Measurements on CaSe (Fm-3m) find a smallest direct gap of 4.9 eV (NaCl structure, 2 K, at X). With HSE06@PBE, we obtain for B1 CaSe a computed Eg (direct) of 4.182 eV. Calculations on SnGeS4 (P-3m1) (+1.12% shear deformation between [11-20] and [0001]) with HSE06@PBE yield a computed Eg (direct) of 1.780 eV. In the lab, SiO2 (P42/mnm) at ambient pressure shows an optical gap of 8.75 eV (single crystal, 290 K, optical absorption threshold). Calculations on SiO2 (P6_222) (pressure: 4 GPa) with PBE0@PBE yield a computed Eg (direct) of 8.561 eV. With PBE0, we obtain for InB3N4 (P-43m) a computed Eg (direct) of 5.437 eV. With PBE0, we obtain for TiHfO4 (Cmmm) a computed Eg (direct) of 4.539 eV. With r²SCAN, we obtain for SrCaTi2O6 (P4/mmm) a computed Eg (direct) of 2.472 eV. With B3PW91, we obtain for cubic BaCl2 (uniaxial strain ε = +1% along [001]) a computed Eg (direct) of 7.428 eV. Experiment gives unstrained HfO2 (monoclinic, P21/c) a smallest direct gap of 5.61 eV (powder, 300 K, diffuse reflectance). Calculations on m-HfO2 ((001) biaxial strain, ε = +1.2%) with PBE yield a computed Eg (direct) of 4.207 eV. With GW (G0W0@PBE), we obtain for ilmenite-type LiAsO3 (R-3) a computed Eg (direct) of 6.314 eV. Calculations on HfPtSe4 (C2/m) with HSEsol yield a computed Eg (direct) of 1.127 eV. With PBE+D3(BJ), we obtain for Mo4S5Te3 (Pm) (+2% uniaxial strain along [010]) a computed Eg (direct) of 0.898 eV. With HSE06@PBE, we obtain for AlIn2GaAs4 (P-42m) (+0.8% uniaxial strain along [001]) a computed Eg (direct) of 0.937 eV. With GLLB-SC, we obtain for CdMgS2 (R3m) (biaxially strained by +1.5% in the (0001) plane, cell otherwise fixed) a computed Eg (direct) of 3.414 eV. With HSE06@PBE, we obtain for In4GaAlP6 (Pm) (-1.5% uniaxial strain along [100]) a computed Eg (direct) of 1.544 eV. With WC, we obtain for Cd3Zn3SSe5 (P3m1) a computed Eg (direct) of 0.853 eV. Experiment gives unstrained ZnS (2H, P63mc) a band gap of 3.91 eV (2 K, gap at Gamma). With HSE06@PBE, we obtain for wurtzite ZnS (P63mc) (+1% uniaxial strain along [0001]) a computed Eg (direct) of 3.148 eV.